In4YP5 in I-4m2 by r2SCAN+D3(BJ)-ATM → mean atomic volume 26.6 A^3/atom
Al2NiPtCo2 in P4mm by BEEF-vdW → DOS within ~0.2 eV of EF 0.828 states/eV per atom, near-EF spin polarization -42.80 %, modulus of rigidity (Hill average) 84.22 GPa, aggregate Young's modulus Y (VRH) 218.0 GPa, C11 257.7 GPa, C12 120.6 GPa
ThAgLiK2O4 in Cm by LDA → calculated Eg (direct) 2.800 eV
MgSn4Se2Te3 in R3m by PBEsol → mean atomic volume 28.1 A^3/atom
Al3In2As4Sb in R3m by r²SCAN → lowest zone-center optical phonon frequency (negative if imaginary) 37.52 1/cm
InAl3P3As in P3m1 by LDA → formation energy per atom -0.46 eV atom⁻¹
zinc-blende SiGe by PBEsol → mean atomic volume 21.5 A^3/atom
PbN3Cl in P21/m by HSE06 → calculated energy band gap 3.85 eV
W3Al2V in P4/mmm by r²SCAN → DOS within ~0.2 eV of EF 0.671 states/eV per atom
Cu3BiTe4 in I4/mmm by PBEsol → DOS within ~0.2 eV of EF 0.550 states/eV per atom, modulus of rigidity (Hill average) 24.10 GPa, aggregate Young's modulus Y (VRH) 64.76 GPa, C11 114.4 GPa, C12 43.76 GPa, C13 37.28 GPa
BaPtInSn2 in Imm2 by PET-OMAD-S (machine-learned potential) → mean atomic volume 26.4 A^3/atom
LiF2H in P63/mmc by QSGW → calculated energy band gap 14.80 eV
NiIrCa2 in R3m by vdW-DF2 → formation energy per atom -0.48 eV atom⁻¹
Al3BP4 in Amm2 by HSE06 → calculated density 2.463 g cm⁻³, avg. NN distance rNN 2.182 angstrom, cell parameter a 3.688 angstrom, b-axis lattice constant 7.438 angstrom, unit cell dimension c 10.60 angstrom, mean bond length between the Al site and its 4 nearest neighbours 2.339 angstrom
AlYTe2 in Pm by HSE06 → mean atomic volume 26.3 A^3/atom
Hg3CdO4 in Pm, biaxially strained by +2% in the (010) plane by LDA → strain energy 4.978 meV/atom, mean in-plane stress σ∥ (positive = tensile) 2.482 GPa
Sn2Hf3S5Se5 in P3m1 by rVV10 → lowest zone-center optical phonon frequency (negative if imaginary) 11.75 1/cm
Ni4RhTa in F-43m, biaxially strained by +1.5% in the (001) plane by PBEsol (remark: without LO-TO splitting) → maximum zone-center phonon frequency (no LO-TO splitting) 427 1/cm
Y2MoAl3 in R-3m, on the lattice of Sc2MoAl3 by PBEsol → phonon-limited basal-plane resistivity at 300 K 46.74 μΩ·cm, c-axis resistivity due to electron-phonon scattering at 300 K 50.29 μΩ·cm, EPC constant λ 0.517, electron mean free path at 300 K 3.885 nm
KLa2FeO6 in R-3 by MACE-MPA-0 (machine-learned potential) → mean atomic volume 15.0 A^3/atom
WS3 (tungsten trisulphide) in P21/c by vdW-DF2 (remark: doubtful: it includes the strain energy of another functional's geometry) → formation energy per atom -0.45 eV atom⁻¹
In2Pt in Fm-3m by PBEsol (remark: doubtful: two programs disagree under PBEsol) → mean atomic volume 21.5 A^3/atom; vs experimental value: volume 21.37 Å³/atom (diffraction)
Al2Si2S3O3 in P1 by SevenNet-0 (machine-learned potential) → K0 66 GPa
TiFe2Co2Au in Imm2, -1% biaxial strain in the (001) plane by r²SCAN (remark: doubtful) → lowest zone-center optical phonon frequency (negative if imaginary) 121.6 1/cm
SrBa2S3 in Immm by HSE06 → calculated energy band gap 3.16 eV
SnBaSeO6 in P312 by SevenNet-0+D3(BJ) (machine-learned potential) → modulus of rigidity (Hill average) 37.51 GPa, aggregate Young's modulus Y (VRH) 98.88 GPa, C11 183.2 GPa, C12 94.69 GPa, C13 51.46 GPa, C33 105.5 GPa
HfNb2Ru3N6 in P312 by PBEsol → DOS within ~0.4 eV of EF 0.501 states/eV per atom, modulus of rigidity (Hill average) 152.8 GPa, aggregate Young's modulus Y (VRH) 395.8 GPa, C11 467.9 GPa, C12 206.8 GPa, C13 229.5 GPa
RhPt3B4 in C222 by PET-OMat-S (machine-learned potential) → formation energy per atom -0.14 eV atom⁻¹
MoTiW2Te8 in P-6m2 by OFR2 → calculated energy band gap 0.00 eV
AuAgSr2O4 in C2/m, biaxially strained by +1% in the (100) plane by PET-OMat-S (machine-learned potential) → mean atomic volume 16.4 A^3/atom
W4SiC3 in Fmm2 by r²SCAN → formation energy per atom 0.16 eV atom⁻¹
ZnCdSeTe in Pmm2 by LDA → mean atomic volume 27.4 A^3/atom